IrPS$_{3}$Se (space group No. 2) by HSE06+D3(BJ) → calculated width of the largest electronic gap close to E$_{F}$ 2.319 eV, calculated energy separation between the highest filled and lowest empty states 2.319 eV
RbCa2Cl5 (space group Immm), neutral O interstitial, 32-atom cell by HSE → calculated width of the largest electronic gap close to E$_{F}$ 5.896 eV, calculated energy separation between the highest filled and lowest empty states 5.896 eV
RbCuC$_{2}$ (space group No. 131), Ge substitutional on C, 1 in 16 by r2SCAN+rVV10 → calculated width of the largest electronic gap close to E$_{F}$ 1.109 eV, calculated energy separation between the highest filled and lowest empty states 1.109 eV
HfTi$_{2}$GeO$_{8}$ (space group No. 8) by DD-r2SCANH → calculated width of the largest electronic gap close to E$_{F}$ 5.021 eV, calculated energy separation between the highest filled and lowest empty states 5.021 eV
ordered Mg$_{0.25}$Cd$_{0.25}$Zn$_{0.5}$O (space group No. 6), N substitutional on O (next to 2 Cd, 1 Mg and 1 Zn), 6.25% N by r²SCAN → calculated width of the largest electronic gap close to E$_{F}$ 0.997 eV, calculated energy separation between the highest filled and lowest empty states 0.997 eV
Ga7AlN6P2 (space group Pm), neutral O interstitial, 32-atom cell by rev-vdW-DF2 → calculated width of the largest electronic gap close to E$_{F}$ 0.259 eV, calculated energy separation between the highest filled and lowest empty states 0.165 eV
In$_{2}$Al$_{5}$P$_{5}$As$_{2}$ (space group No. 160), neutral native P interstitial, 42-atom cell by optB88-vdW → calculated width of the largest electronic gap close to E$_{F}$ 0.456 eV, calculated energy separation between the highest filled and lowest empty states 0.000 eV
hexagonal zinc telluride (space group No. 186) by r2SCAN+D3(BJ) → calculated width of the largest electronic gap close to E$_{F}$ 1.922 eV, calculated energy separation between the highest filled and lowest empty states 1.922 eV [experiment: ZnTe (P63mc): band gap = 2.3 eV (nanostructure, micro-photoluminescence of single nanowires at room temperature)]
CaRuO$_{4}$ (space group No. 80), neutral native O interstitial, 24-atom cell by HSE → calculated width of the largest electronic gap close to E$_{F}$ 1.482 eV, calculated energy separation between the highest filled and lowest empty states 1.482 eV, total magnetic moment per cell 2 μ_B, maximum site-projected spin moment 0.950 μ_B
Sr2CaIn2As4 (space group P-1), neutral In-on-As antisite (next to 1 Ca, 3 In and 3 Sr), 36-atom cell by HSE → calculated width of the largest electronic gap close to E$_{F}$ 0.479 eV, calculated energy separation between the highest filled and lowest empty states 0.479 eV
In$_{2}$SnS (space group No. 122), Ge substitutional on Sn, 1 in 8 by HSE → calculated width of the largest electronic gap close to E$_{F}$ 0.233 eV, calculated energy separation between the highest filled and lowest empty states 0.233 eV
AgAlS2 (space group R-3m), Cu substituting for Ag, 7.69% Cu by revM06 → calculated width of the largest electronic gap close to E$_{F}$ 4.526 eV, calculated energy separation between the highest filled and lowest empty states 4.526 eV [experiment: undoped AgAlS2 (I-42d): band gap = 3.13 eV (single crystal, room-temperature gap)]